First-principles data

Calculations on Ba2FeN2 [I4/mmm] with r²SCAN yield an average volume per atom of 21.8 Å³/atom.
With r²SCAN, we obtain for NaPF6 [Fm-3m] an average volume per atom of 14.6 Å³/atom. In experiments on it, the volume is 13.79 Å³/atom (diffraction).
With r²SCAN+U+rVV10, we obtain for BiFe3O6 [P212121] an average volume per atom of 11.7 Å³/atom.
Calculations on Cu3Ge2Sb5 [P3] with r²SCAN+rVV10 yield an average volume per atom of 23.6 Å³/atom.
Calculations on CdOI2 [P21/c] with r²SCAN+rVV10 yield an average volume per atom of 28.3 Å³/atom.
With r²SCAN, we obtain for Th2C2Sb [C2/c] an average volume per atom of 22.3 Å³/atom.
Calculations on WRh3As5 [C2/m] with r²SCAN+rVV10 yield an average volume per atom of 17.1 Å³/atom.
With r²SCAN+rVV10, we obtain for NbMoMn3P5 [C2221] an average volume per atom of 14.7 Å³/atom.
Calculations on GeRuSiO6 [P2_1] with r²SCAN yield an average volume per atom of 10.9 Å³/atom.
Calculations on YScO3 [R3c] with r²SCANh yield an average volume per atom of 12.8 Å³/atom.
With r²SCAN+rVV10, we obtain for MgGe2Bi2 [P3] an average volume per atom of 28.0 Å³/atom.
With r²SCAN, we obtain for Hf3O4H4 [P2/c] an average volume per atom of 8.8 Å³/atom.
Calculations on W4Fe2Ge [Cmmm] with r²SCAN yield an average volume per atom of 14.1 Å³/atom.
With r²SCAN+rVV10, we obtain for NbVO4F2 [P1] an average volume per atom of 12.6 Å³/atom.
With r²SCAN, we obtain for ZrWO4 [P2/c] an average volume per atom of 12.0 Å³/atom.
With r²SCAN, we obtain for Y2Zn2TaN5 [C2/m] an average volume per atom of 13.1 Å³/atom.
Calculations on NaLuGe [P6_3/mmc] with r²SCAN yield an average volume per atom of 21.8 Å³/atom.
With r²SCAN, we obtain for Ti4Cu8Al3Sb [Pm-3m] an average volume per atom of 13.8 Å³/atom.
Calculations on Ac4Mn3AlSi4B12 [C222] with r²SCAN yield an average volume per atom of 14.3 Å³/atom.
With r²SCAN+rVV10, we obtain for TaPtTe3 [P2_1/c] an average volume per atom of 25.9 Å³/atom.
Calculations on Co8NiGe [Cmmm] with r²SCAN yield an average volume per atom of 11.0 Å³/atom.
Calculations on FePdSnGeS4 [P2_1/c] with r²SCAN+rVV10 yield an average volume per atom of 17.8 Å³/atom.
Calculations on Pt2MnAl [I4/mmm] with r²SCAN yield an average volume per atom of 14.5 Å³/atom.
Calculations on AgAlO2 [P42/mcm] with r²SCAN yield an average volume per atom of 14.3 Å³/atom. In experiments on AgAlO2 (P63/mmc), the volume is 11.09 Å³/atom (diffraction).
Calculations on In2SiO3 [I-42m] with r²SCAN yield an average volume per atom of 16.5 Å³/atom.
With r²SCAN, we obtain for InZr2SiN5 [P4/ncc] an average volume per atom of 11.7 Å³/atom.
With r²SCAN, we obtain for CoVWN4 [I-4] an average volume per atom of 13.0 Å³/atom.
With r²SCAN+U+rVV10, we obtain for NiMo2Cl8 [C2/m] an average volume per atom of 23.0 Å³/atom.
With r²SCAN+rVV10, we obtain for MgAgIn3Bi4 [P-43m] an average volume per atom of 33.8 Å³/atom.
Calculations on Cu6In [P4/nmm] with r²SCAN yield an average volume per atom of 12.8 Å³/atom.
With r²SCAN, we obtain for NbMn2Co3B3 [Pmma] an average volume per atom of 10.0 Å³/atom.
With r²SCAN, we obtain for Co3Rh [Fm-3m] an average volume per atom of 12.0 Å³/atom.